First-principles data

## ordered BaZn0.75Cd0.25Sn (Imm2)
MACE-MPA-0 (machine-learned potential) results
ΔEf: -0.52 eV per atom

## MnP-type NiSi (Pnma), -3% uniaxial strain along [001]
r2SCAN results
EPC constant λ: 0.206
electron MFP at room temperature: 16.37 nm

## Li2HgI4 (P-42m)
LDA results
C13: 15.52 GPa
C33: 23.29 GPa
C44: 9.24 GPa
νH: 0.340
polycrystalline longitudinal sound velocity: 2.214 km/s
shear sound speed (polycrystalline): 1.090 km/s

## Au5In (P-6m2)
r2SCAN results
mean atomic volume: 18.4 Å3/atom

## MgSc2GeN4 (I-42m), in the MgSc2SiN4 lattice
r2SCAN results
lowest zone-center optical phonon frequency (negative if imaginary): 238.3 1/cm
⟨ε∞⟩: 5.478
n∞ (orientational average): 2.341
linear birefringence (e-ray index minus o-ray index): 0.028

## Ca3SnF2 (Cmcm), (001) biaxial strain, ε = -0.8%
r2SCAN results
remark: doubtful
⟨ε∞⟩: 9.123
n∞ (orientational average): 3.020

## Y2ZnIn (P4/mmm), +2.4% uniaxial strain along [001], other dimensions held
MACE-MPA-0 (machine-learned potential) results
remark: without LO-TO splitting
highest optical phonon frequency at Γ: 127 1/cm

## MgHg3RhNi (C2/m)
PBEsol results
density of states within about 0.4 eV of the Fermi energy: 0.425 states/eV per atom
Voigt–Reuss–Hill shear modulus: 43.03 GPa
Hill-averaged Young's modulus: 112.6 GPa
maximum zone-centre vibrational frequency of the computational cell: 307.1 1/cm
ΔH_mix relative to Mg4RhNi (I422) and Hg4RhNi (I422): -44.45 meV/atom
νH: 0.308

## Hf2PdAg (P4/mmm), on the lattice of Lu2PdAg
OFR2 results
remark: doubtful
average Fermi velocity: 3.222 10⁵ m/s

## CaAgGe (P63/mmc)
r2SCAN results
ΔEf: -0.45 eV per atom

## titanite-type CaGe2O5 (C2/c), -2% axial strain in the [010] direction
PET-OMat-S (machine-learned potential) results
mean atomic volume: 11.8 Å3/atom
measured: unstrained CaGe2O5 (P1): volume 11.28 Å³/atom (diffraction)

## ordered Ge0.25Si0.75 (I-42d), -3% axial strain in the [100] direction
LDA results
lowest zone-center optical phonon frequency (negative if imaginary): 112.1 1/cm

## Cd3Sn3Se5Te (P3m1)
r2SCAN results
orientationally averaged effective hole mass (harmonic average): 0.743 m_e

## SrPbO3 (C2/m)
r2SCAN+rVV10 results
mean atomic volume: 16.3 Å3/atom
measured: SrPbO3 (Pnma): volume 14.54 Å³/atom (diffraction)

## ordered GaTe0.5Se0.5 (R3m)
rev-vdW-DF2 results
remark: doubtful: the gap is so narrow that the bands may be inverted
orientationally averaged effective hole mass (harmonic average): 0.172 m_e

## AgSnSb (F-43m)
optB88-vdW results
mean atomic volume: 27.6 Å3/atom

## BeGaB (F-43m)
vdW-DF2 results
νH: 0.286
polycrystalline longitudinal sound velocity: 6.662 km/s
shear sound speed (polycrystalline): 3.647 km/s
Debye temperature ΘD from the average sound velocity: 547.5 K

## RuCu2 (Cmcm)
LDA results
remark: doubtful: it includes the strain energy of another functional's geometry
ΔEf: 0.33 eV per atom

## ordered NbAs0.5P0.5 (Pc)
PBEsol results
mean atomic volume: 16.4 Å3/atom

## Rb2InBiI6 (R3), at 4 gigapascals
HSE06 results
mean atomic volume: 38.8 Å3/atom

## LuScTe2BrCl (Pmm2), (001) biaxial strain, ε = -1.5%
TASK results
calculated band-gap energy: 1.26 eV

## ZnTe, [001], [110] shear strain component = +4.5%
r2SCAN results
calculated direct band gap: 1.623 eV
measured: unstrained ZnTe (F-43m): band gap 2.39 eV (2 K)

## Ba2RuInO6 (Fm-3m)
r2SCAN+D3(BJ)-ATM results
remark: not the ground state
mean atomic volume: 13.8 Å3/atom
measured: Ba2RuInO6 (P-3m1): volume 14.34 Å³/atom (diffraction)

## ordered Cd0.5Zn0.5PbSb2 (I-4)
PBEsol results
ΔEf: 0.11 eV per atom

## Cu3Ir4Ge2 (P-3m1), on the lattice of Cu3Co4Ge2
r2SCAN results
density of states within about 0.2 eV of the Fermi energy: 0.445 states/eV per atom

## WCoPt (Imm2), +2% axial strain in the [010] direction
LDA results
calculated band-gap energy: 0.00 eV

## ordered Mg0.75Zn0.25O (P-6m2)
revPBE0 results
calculated band-gap energy: 4.83 eV

## KTaO3 (Pm-3m), [001], [110] shear strain component = +1.2%
PET-OMat-S (machine-learned potential) results
remark: without LO-TO splitting
highest optical phonon frequency at Γ: 513 1/cm
measured: unstrained KTaO3 (Pm-3m): highest zone-centre phonon 546 cm⁻¹ (single crystal, 300 K, hyper-Raman scattering)

## YGaO2Se (P4mm)
PBEsol results
ΔEf: -2.32 eV per atom

## Y4N2Br5Cl (Cm)
PET-OMAD-S (machine-learned potential) results
mean atomic volume: 24.9 Å3/atom

## Pb3SnSe3Te (R3m), (0001) biaxial strain, ε = -1%
HSE06 results
calculated direct band gap: 0.682 eV

## ordered Hg0.25Zn0.75Se0.5Te0.5 (R3m)
CAM-B3LYP+SOC results
calculated direct band gap: 2.415 eV